First-principles data

trigonal ScInN2 (space group No. 164), P-3m1 ordered phase, 25% dissimilar pairs
functional: r²SCAN
mean atomic volume: 14 Å³ per atom

trigonal Ga2Au2CaSr (space group No. 164), uniaxial [0001] strain of -1%
functional: OFR2
mean atomic volume: 22 Å³ per atom

TaTiSi4 (space group P2/c), -1.5% biaxial strain in the (100) plane
functional: HSE
mean atomic volume: 14 Å³ per atom

SnSe2 (space group R-3m)
functional: rev-vdW-DF2
mean atomic volume: 26 Å³ per atom
observed: SnSe2 (P-3m1): volume 25.74 Å³/atom (diffraction)

orthorhombic Au3Ni4Co (space group No. 65)
functional: r²SCAN
mean atomic volume: 13 Å³ per atom

tetragonal SnMg2Te4 (space group No. 121)
functional: HSE
mean atomic volume: 37 Å³ per atom

hexagonal Pd7Fe2 (space group No. 189)
functional: r²SCAN
mean atomic volume: 15 Å³ per atom

tetragonal WAg4O5 (space group No. 87), -1% biaxial strain parallel to (001)
functional: r²SCAN
mean atomic volume: 14 Å³ per atom

rhombohedral Zr8SiC3 (space group No. 166), at a pressure of 12 GPa
functional: r²SCAN
mean atomic volume: 17 Å³ per atom

W2Ru7Ni (space group P3m1)
functional: r²SCAN
mean atomic volume: 14 Å³ per atom

tetragonal AgMn2Hf3 (space group No. 123), at a pressure of 5 GPa
functional: SevenNet-l3i5 (machine-learned potential)
mean atomic volume: 17 Å³ per atom

tetragonal GaAlCu2Y (space group No. 107)
functional: GGA-PBEsol
mean atomic volume: 17 Å³ per atom